At the hybrid DFT (HSE06) level, HgO3Sr2 (R-3m) (remark: doubtful: two programs disagree under PBEsol) shows a density of 6.121 g cm⁻³.
According to hybrid DFT (HSE06), Fe4Al3 (I4/mmm) (+4.5% uniaxial strain along [001]) has a mean atomic volume of 13.6 Å³/atom.
According to hybrid DFT (HSE06), F6GaSb (R-3) has a ΔEf of -2.51 eV per atom.
At the DFT (r2SCAN) level, Bi2O6W (Aea2) (-2.25% uniaxial strain along [010], other dimensions held) shows a lowest zone-center optical phonon frequency (negative if imaginary) of -50.75 cm⁻¹, a mean clamped-ion dielectric constant of 5.738 and a directionally averaged long-wavelength refractive index of 2.395.
According to GW (G0W0 from r2SCAN), Br3ClK2Pd (Amm2) has a calculated band gap of 3.58 eV.
According to hybrid DFT (HSE06), B3 MgTe (-2% biaxial strain in the (111) plane) has a calculated direct band gap of 3.264 eV. Experimentally, unstrained MgTe (F-43m) has a band gap of 3.5 eV (quoted in the Experimental column of Table 1).
At the DFT (r2SCAN) level, Cu2GeSe3 (Cc) shows a mean atomic volume of 21.5 Å³/atom. As measured, it has a volume of 21.48 Å³/atom (293 K, diffraction).
According to PET-MAD-S 1.6+D3(BJ) (machine-learned potential), CdSe2Te2Zn3 (Cm) has a lowest zone-center optical phonon frequency (negative if imaginary) of 41.46 cm⁻¹.